We ran r²SCAN on TiIn2Ge [P2_1/c] and found that its V/N is 21.9 Å³ per atom.
When MnFeSc2O6 [Pmn2_1] is calculated with r2SCAN+U, the V/N is 11.1 Å³ per atom.
When ClF·HF [P21] is calculated with rev-vdW-DF2, the V/N is 16.1 Å³ per atom.
We ran r²SCAN on Ba2BiNbO6 [Fm-3m] and found that its V/N is 15.9 Å³ per atom.
When TiV2S7 [P-1] is calculated with r2SCAN+rVV10, the V/N is 18.4 Å³ per atom.
We ran r²SCAN on GeIr2O6 [P2_1/c] and found that its V/N is 10.2 Å³ per atom.
When BaAuInO4 [P21/c] is calculated with r²SCAN, the V/N is 16.0 Å³ per atom.
When Co5AlSi2 [R-3m] is calculated with r²SCAN, the V/N is 10.7 Å³ per atom.
We ran r²SCAN on ScOsO4 [I41md] and found that its V/N is 11.4 Å³ per atom.
We ran r2SCAN+rVV10 on SbC2N2F5 [Cmcm] and found that its V/N is 15.8 Å³ per atom.
When Zr6Pb3C2O [P6_3/mcm] is calculated with r²SCAN, the V/N is 18.4 Å³ per atom.
When Ta3Cr [Pm-3n] is calculated with r²SCAN, the V/N is 17.1 Å³ per atom.
When BaSr5Zr6(BO3)12 [C2] is calculated with r²SCAN, the V/N is 12.4 Å³ per atom.
When CdTeO3 [Pnma] is calculated with r2SCAN+rVV10, the V/N is 14.1 Å³ per atom.
We ran HSE06+D3 on BaMg2SbAs [Pnma] and found that its V/N is 27.0 Å³ per atom.
We ran r²SCAN on MnP-type PdGe (NSP calculation) and found that its V/N is 16.1 Å³ per atom. In experiments on PdGe (Pnma), the volume is 15.75 Å³/atom (diffraction).